Within PBEsol, tetragonal rubidium manganese telluride (RbMnTe2) in I-4m2 (+2% biaxial strain in the (100) plane) is found to have a net spin moment of 1.00 μB/atom.
trigonal Co7Pd3 intermetallic in P3m1 (+1% uniaxial strain along [1-100]) was studied in PBEsol, where its net spin moment equals 1.32 μB/atom.
Pr2O3 in P-3m1 (+3% uniaxial strain along [1-100]) was studied in PBEsol, where its net spin moment equals 0.80 μB/atom.
orthorhombic lead iron niobium oxide (Pb2FeNbO6) in Pmm2 was studied in PBE, where its net spin moment equals 0.50 μB/atom.
Within PBEsol, monoclinic MnRu3 intermetallic in P2/m (on the lattice of MnFe3) is found to have a net spin moment of 0.41 μB/atom.
Within PBEsol+U, monoclinic NaCrO2 (sodium chromite) in C2/m (+3% uniaxial strain along [001]) is found to have a net spin moment of 0.00 μB/atom.
orthorhombic rubidium sodium vanadium oxide (RbNaVO3) in Cmcm was studied in PBE+U, where its net spin moment equals 0.17 μB/atom.
VPt3 in Pm-3m (-1.5% biaxial strain in the (111) plane, other dimensions held) was studied in PBE, where its net spin moment equals 0.31 μB/atom. In experiments on unstrained VPt3 (Pm-3m), the saturation moment per atom is 0.025 μB (4.2 K, high-field magnetization to 150 kOe).
Within PBEsol, trigonal vanadium manganese aluminum carbide (VMnAlC) in P3m1 (P3m1 order with 17% unlike pairs) is found to have a net spin moment of 0.42 μB/atom.
Within r²SCAN, rhombohedral FeCuC2O6 in R-3 is found to have a net spin moment of 0.50 μB/atom.
Ag2CoAl in Fm-3m was studied in PBEsol, where its net spin moment equals 0.34 μB/atom.
Within PBEsol, hexagonal Mn9InGa2 intermetallic in P-62m (remark: doubtful) is found to have a net spin moment of 0.34 μB/atom.
orthorhombic Fe3Co intermetallic in Cmmm was studied in TPSS, where its net spin moment equals 2.18 μB/atom. In experiments on Fe0.75Co0.25 (alloy, Im-3m), the saturation moment per atom is 2.45 μB (magnetization).
Within LAK, monoclinic molybdenum chromium oxide (MoCr3O8) in P2/m (-2.4% uniaxial strain along [001], other dimensions held) is found to have a net spin moment of 0.62 μB/atom.
orthorhombic Mn3SeTe2 in Imm2 (on the lattice of Zn3SeTe2) was studied in PBEsol, where its net spin moment equals 2.30 μB/atom.
Hg2NiF6 in P42/mnm was studied in PBE+U, where its net spin moment equals 0.22 μB/atom.
Within PBE, trigonal manganese cobalt gallium germanide (Mn3Co6Ga2Ge) in P-3m1 (-4.5% uniaxial strain along [11-20]) (remark: doubtful) is found to have a net spin moment of 1.09 μB/atom.
Within LDA, trigonal yttrium molybdenum selenide (YMoSe3) in P3m1 (+1.2% biaxial strain in the (0001) plane) is found to have a net spin moment of 0.20 μB/atom.
Within PBEsol, tetragonal titanium vanadium oxide (TiVO4) in P-42_1m (+3% biaxial strain in the (100) plane, other dimensions held) is found to have a net spin moment of 0.17 μB/atom.
Within r²SCAN, KNa3Ni4F12 in Pm is found to have a net spin moment of 0.00 μB/atom.
Within r²SCAN, monoclinic Fe2Co2Ni intermetallic in C2/m is found to have a net spin moment of 1.99 μB/atom.
orthorhombic hafnium titanium vanadium oxide (HfTi2VO8) in Pmmm (-1% uniaxial strain along [001]) was studied in PBE, where its net spin moment equals 0.08 μB/atom.
monoclinic Mn2P2O7 (manganese pyrophosphate) in P2_1/c (-1.6% biaxial strain in the (001) plane) was studied in HSE06 (remark: not the ground state), where its net spin moment equals 0.91 μB/atom.
cubic Mn2TiO4 (manganese orthotitanate) in Fd-3m (on the lattice of Fe2TiO4) was studied in PBEsol, where its net spin moment equals 1.41 μB/atom. In experiments on unstrained Mn2TiO4 (inverse spinel, Fd-3m), the saturation moment per atom is 0.071 μB (0 K).